Calculations on RuFeTe4 [P2/m] with LDA (remark: doubtful) yield a Voigt–Reuss–Hill shear modulus of 80.30 GPa, a polycrystalline Young's modulus (Hill) of 197.8 GPa, an isotropic Poisson ratio (VRH) of 0.231, a polycrystalline longitudinal elastic wave velocity v_l of 5.116 km/s, a transverse sound velocity v_t of the polycrystalline aggregate of 3.025 km/s and a Debye temperature derived from elastic moduli of 361.3 K.
With HSE06@PBE, we obtain for Mg3GeO4 [Cm] (+3% biaxial strain in the (010) plane) a computed direct band gap of 3.586 eV.
In experiments on Ba0.5Sr0.5TiO3 (alloy, Pm-3m), the smallest direct gap is 3.96 eV (film, optical transmittance). With r2SCANh, we obtain for ordered Ba0.5Sr0.5TiO3 [Pm] (at a pressure of 6 GPa) (remark: doubtful: the cell may not be fully relaxed) a computed direct band gap of 3.348 eV.
With rVV10, we obtain for ordered W0.75Mo0.25Se1.75Te0.25 [Cm] a V/N of 22 Å3/atom.
With PBE, we obtain for vacancy-ordered double perovskite Cs2TeCl6 [Fm-3m] a reciprocal of the direction-averaged inverse hole effective mass of 2.691 m₀.
In experiments on Co (Fm-3m), the C12 is 160 GPa (298 K). Calculations on face-centered cubic cobalt with PBE (remark: doubtful) yield an elastic stiffness constant C12 of 170.0 GPa.
With MS2, we obtain for TiNbSiGe [Pmm2] a D(E) averaged from about 0.2 eV below to about 0.2 eV above E_F of 0.501 states/eV per atom.
Calculations on RbCs4Cl3Br2 [P4/mmm] with HSE06@PBE yield a computed E_g of 5.5 eV.
Measurements on unstrained VO2 (C4 (rutile type), P42/mnm) find a density of 4.65 g/cm³. Measurements on unstrained VO2 (VO2 (R), rutile, P42/mnm) find a = 4.53, c = 2.869 Å (polycrystal). Calculations on rutile vanadium dioxide [P4_2/mnm] ((100) in-plane biaxial strain of -1.6%) with PBEsol yield a unit-cell parameter c of 2.762 Å, a volumetric mass density of 4.827 g/cm3, a mean nearest-neighbor separation of 1.898 Å, a shortest O–X distance (X in the first shell) of 1.898 Å, a first-shell O bond distance (max.) of 1.916 Å and an out-of-plane strain ε_⊥ for the (100) orientation of 1.889 %.
With r2SCAN+SOC, we obtain for Ti2MoCu3 [P3m1] (remark: doubtful: it includes the strain energy of another functional's geometry) an E_f of 0.2 eV/atom.
Calculations on AuCoSn2 [R3] with PET-OMat-S (machine-learned potential) yield a K_0 of 96 GPa.
With SevenNet-0 (machine-learned potential), we obtain for MgLaYO4 [I4mm] an E_f of -3.1 eV/atom.